Compound, Symmetry, expt., Theory, Remark, Result
LiClO4, Pnma, "a = 8.657, b = 6.913, c = 4.832 Å (diffraction, on the paper's own axes)", AM05, -, a-axis lattice constant 8.730 angstrom; b 7.050 angstrom; c 4.952 angstrom
Sn3Hf5, P6_3/mcm, "a = 8.366, c = 5.708 Å (powder X-ray diffraction)", vdW-DF3-opt2, -, a-axis lattice constant 8.380 angstrom; c 5.677 angstrom
wurtzite CdS, P63mc, a = 4.137 Å (hexagonal), GGA-PBE, -, a-axis lattice constant 4.195 angstrom; c 6.826 angstrom
CuMnO2, C2/m, "a = 5.592, b = 2.883, c = 5.892 Å (on the paper's own axes)", rVV10, -, a-axis lattice constant 5.656 angstrom; b 2.896 angstrom; c 5.956 angstrom; β angle 103.92 °
K2Au2SnS4, P-1, -, MS2, -, a-axis lattice constant 7.368 angstrom; b 8.304 angstrom; c 9.070 angstrom; lattice angle α 72.58 °; β angle 83.36 °; interaxial angle gamma 69.19 °
tetragonal PbTiO3, P4mm, "a = 3.903, c = 4.154 Å (tetragonal perovskite, 293 K)", revPBE, it relaxed far from the starting structure, a-axis lattice constant 3.858 angstrom; c 4.955 angstrom
Bi2Mg2Ca, P-3m1, "a = 4.733, c = 7.678 Å (CaAl2Si2 type, trigonal, 300 K, neutron powder diffraction)", B3LYP, -, a-axis lattice constant 4.788 angstrom; c 7.827 angstrom
B2 RhGd, -, a = 3.44 Å (CsCl type), GGA-PBE, -, a-axis lattice constant 3.464 angstrom
α-chromium sesquioxide, -, "a = 4.959, c = 13.594 Å (rhombohedral)", rev-vdW-DF2, -, a-axis lattice constant 4.900 angstrom; c 13.760 angstrom
AgLaSb2, P4/nmm, "a = 4.394, c = 10.868 Å (tetragonal layered, single crystal, 240 K, single-crystal X-ray diffraction)", r²SCAN, -, a-axis lattice constant 4.404 angstrom; c 11.087 angstrom
Cs2CuCl4 (caesium tetrachlorocuprate), Pnma, "a = 9.753, b = 7.609, c = 12.394 Å (powder XRD, on the paper's own axes)", PBE+D3, -, a-axis lattice constant 9.814 angstrom; b 7.602 angstrom; c 12.280 angstrom
tetragonal BaC2, I4/mmm, "a = 4.394, c = 7.125 Å (powder, diffraction)", RPBE, -, a-axis lattice constant 4.469 angstrom; c 7.300 angstrom
Pb3Y5, P6_3/mcm, -, HSE, -, a-axis lattice constant 9.018 angstrom; c 6.652 angstrom
SnGeS3, P21/c, "b = 10.22, c = 6.873 Å (on the paper's own axes)", vdW-DF2, -, a-axis lattice constant 7.595 angstrom; b 10.942 angstrom; c 7.126 angstrom; β angle 106.05 °
LiLuF4 (lutetium lithium fluoride), I4_1/a, "a = 5.132, c = 10.59 Å (scheelite type)", HSEsol, -, a-axis lattice constant 5.090 angstrom; c 10.448 angstrom
B20 iron monogermanide, P2_13, "a = 4.699 Å (cubic B20, 295 K, powder X-ray diffraction)", vdW-DF3-opt2, -, a-axis lattice constant 4.629 angstrom
CeS, Fm-3m, "a = 5.779 Å (NaCl type, 298 K)", r2SCAN+rVV10, -, a-axis lattice constant 5.780 angstrom
BaTi5O11 (barium pentatitanate), P2_1/c, -, LDA, -, a-axis lattice constant 7.438 angstrom; b 13.880 angstrom; c 9.786 angstrom; β angle 130.24 °
Na2SiO3 (disodium metasilicate), Cmc2_1, "a = 10.43, b = 6.02, c = 4.81 Å (diffraction, on the paper's own axes)", rev-vdW-DF2, -, a-axis lattice constant 10.574 angstrom; b 6.100 angstrom; c 4.831 angstrom
Be2BO4H, Pbca, "a = 4.434, b = 9.754, c = 12.231 Å (diffraction, on the paper's own axes)", r2SCAN+rVV10, -, a-axis lattice constant 4.420 angstrom; b 9.687 angstrom; c 12.059 angstrom
orthorhombic germanium disulphide, -, "a = 11.66, b = 22.34, c = 6.86 Å (diffraction, on the paper's own axes)", r2SCAN0, -, a-axis lattice constant 11.090 angstrom; b 22.596 angstrom; c 7.959 angstrom
L12 Rh3Ta, -, a = 3.86 Å, r²SCAN, -, a-axis lattice constant 3.864 angstrom
hauerite (MnS2), Pa-3, "a = 6.101 Å (pyrite, 301 K, X-ray diffraction)", vdW-DF3-opt2, -, a-axis lattice constant 5.493 angstrom
GaZr2, I4/mcm, "a = 6.708, c = 5.437 Å (diffraction)", LDA, -, a-axis lattice constant 6.545 angstrom; c 5.367 angstrom